Simulation summary

- tetragonal Hg<sub>2</sub>Rh<sub>5</sub>RuTi<sub>7</sub> [I4mm]: DFT-r2SCAN mean atomic volume 15.7 A^3/atom
- rhombohedral Gd<sub>3</sub>O(CO<sub>3</sub>)<sub>3</sub>(OH) [R32]: DFT-HSE06 mean atomic volume 11.1 A^3/atom
- Co2IrPd5Pt2 [P4/mmm]: DFT-r2SCAN mean atomic volume 14.3 A^3/atom
- monoclinic Ti<sub>5</sub>S<sub>8</sub> [C2/m]: DFT-r2SCAN mean atomic volume 18.1 A^3/atom
- trigonal Bi<sub>3</sub>SCl<sub>7</sub> [P3m1]: r2SCAN+D4 mean atomic volume 30.6 A^3/atom
- AgTiO2F [Ima2]: DFT-r2SCAN mean atomic volume 11.7 A^3/atom
- rhombohedral UZnO<sub>4</sub> [R-3m]: DFT-PBEsol mean atomic volume 11.4 A^3/atom
- Ir2Si2O7 [C2/m]: DFT-r2SCAN mean atomic volume 11.1 A^3/atom
- cubic Bi<sub>4</sub>Ca<sub>12</sub>K<sub>3</sub>Se<sub>3</sub>Br<sub>9</sub> [Pm-3n]: DFT-r2SCAN mean atomic volume 31.6 A^3/atom
- InTh5Te4 [Pmma]: optB88-vdW mean atomic volume 28.9 A^3/atom
- tetragonal ReLaBa<sub>2</sub>O<sub>6</sub> [I4/m]: DFT-r2SCAN mean atomic volume 15.8 A^3/atom
- orthorhombic InCd<sub>2</sub>AgS<sub>4</sub> [Cmmm]: r2SCAN+rVV10 mean atomic volume 19.8 A^3/atom
- Ca7LaCr7SiO32 [I222]: r2SCAN+U mean atomic volume 13.8 A^3/atom
- orthorhombic Be<sub>7</sub>C<sub>2</sub>N<sub>2</sub> [Pmma]: DFT-r2SCAN mean atomic volume 6.7 A^3/atom
- monoclinic YHoLi<sub>2</sub>Te<sub>4</sub> [P2/m]: DFT-r2SCAN mean atomic volume 28.8 A^3/atom
- monoclinic Ti<sub>13</sub>NiO<sub>28</sub> [C2/m]: r2SCAN+U mean atomic volume 10.3 A^3/atom
- monoclinic Ti<sub>6</sub>Zr<sub>2</sub>GdBa<sub>7</sub>O<sub>23</sub>N [Cm]: DFT-r2SCAN mean atomic volume 13.5 A^3/atom
- monoclinic Cs<sub>20</sub>Li<sub>2</sub>Cu<sub>8</sub>GeNb<sub>8</sub>MoTe<sub>40</sub> [C2]: DFT-r2SCAN mean atomic volume 40.8 A^3/atom
- rhombohedral Zn<sub>4</sub>CuLaSr<sub>3</sub>Na<sub>2</sub>Si<sub>5</sub> [R3m]: r2SCAN+rVV10 mean atomic volume 22.4 A^3/atom
- hexagonal GaFe<sub>2</sub>B [P-6m2]: DFT-r2SCAN mean atomic volume 11.0 A^3/atom
- tetragonal AlZn<sub>2</sub>AgTe<sub>4</sub> [I-42m]: r2SCAN+rVV10 mean atomic volume 29.2 A^3/atom
- monoclinic TaZnEuLaO<sub>6</sub> [Pc]: DFT-r2SCAN mean atomic volume 12.8 A^3/atom
- monoclinic Al<sub>2</sub>Cd<sub>2</sub>Te<sub>5</sub> [C2]: HSE06+D3 mean atomic volume 31.1 A^3/atom
- tetragonal CuCaSb [P4/nmm]: r2SCAN+rVV10 mean atomic volume 22.6 A^3/atom [measured: CuCaSb (P63/mmc): volume 23.29 Å³/atom (diffraction)]
- orthorhombic Sn<sub>2</sub>AlPt<sub>2</sub>NiHf<sub>3</sub>Li [Imm2]: DFT-PBEsol mean atomic volume 18.0 A^3/atom
- cubic Ge<sub>3</sub>Sb<sub>4</sub>O<sub>12</sub> [I-43d]: DFT-r2SCAN mean atomic volume 15.4 A^3/atom
- tetragonal InMoNb<sub>2</sub> [I4/mmm]: DFT-r2SCAN mean atomic volume 19.4 A^3/atom
- B-Ta<sub>2</sub>O<sub>5</sub> [C2/c]: r2SCAN+rVV10 mean atomic volume 11.8 A^3/atom [measured: Ta2O5 (Pmmm): volume 12.73 Å³/atom (diffraction)]
- monoclinic Al<sub>2</sub>MgTe<sub>2</sub>S<sub>2</sub> [C2]: r2SCAN+rVV10 mean atomic volume 26.9 A^3/atom
- hexagonal V<sub>2</sub>B<sub>5</sub> [P6/mmm], ISPIN = 1: DFT-r2SCAN mean atomic volume 7.7 A^3/atom
- monoclinic Zr<sub>9</sub>Li<sub>17</sub>N<sub>17</sub> [Cm]: DFT-r2SCAN mean atomic volume 10.6 A^3/atom
- MoO3 [Pmc21]: DFT-r2SCAN mean atomic volume 13.7 A^3/atom [measured: MoO3 (Pnma): volume 12.68 Å³/atom (293 K, diffraction)]